First-principles data

When SnSi3 (P3m1) is calculated with HSE06, the calculated widest gap in the density of states around E_F is 0.651 eV and the calculated HOMO-LUMO energy gap ΔE_HL is 0.651 eV.
When In replacing Zn (InZn) in MgZnO2 (Pmma) (1 of 8 replaced) is calculated with PBE+D3(BJ), the unit-cell parameter a is 4.368 Å, the b-axis length is 3.525 Å, the c-axis lattice parameter is 6.060 Å, the mean dopant–neighbour distance over the 5 closest atoms is 2.155 Å and the relative variation of the volume per atom is 3.168 %.
When Cd replacing Al (CdAl) (site 3 of 3) in CoAg2Al3 (P3m1) (1 of 12 replaced) is calculated with PBE, the density of states within about 0.4 eV of the Fermi energy is 0.468 states/eV per atom, the spin polarization near the Fermi level is -19.41 %, the net spin magnetization integrated over the cell is 2.845 Bohr magnetons and the maximum atom-resolved spin moment is 0.732 Bohr magnetons.
We ran PBE+D4 on the (11-20) surface of Al2PAs (R3m) (3.9 Å film) and found that its surface energy σ is 0.86 J m⁻².
We ran PBEsol on an isolated sheet of orthorhombic GeS (Pnma) (1 layer thick) and found that its electron affinity (EA) is 3.43 eV. Experiment gives GeS (Pnma) an electron affinity of 4.11 eV (photoemission ionisation energy minus band gap).
When Ag substituting for Sn in SnBiSbTe4 (C2/m) (1 in 6) is calculated with r2SCAN+rVV10, the unit-cell parameter a is 7.557 Å, the b-axis length is 4.360 Å, the c-axis lattice parameter is 27.83 Å, the mean dopant–neighbour distance over the 6 closest atoms is 3.033 Å and the relative variation of the volume per atom is -2.041 %.
When the NbO2 (1 1 0) surface (I41/a) (6.9 Å thick film) is calculated with PW91, the E_vac − E_F is 3.76 eV.
We ran PBE on a neutral B interstitial defect (B_i) in fluorite-type CoSi2 (Fm-3m) (48-atom simulation cell, with respect to the elemental phases) (remark: doubtful: it includes the strain energy of another functional's geometry) and found that its energy of formation is 1.33 eV.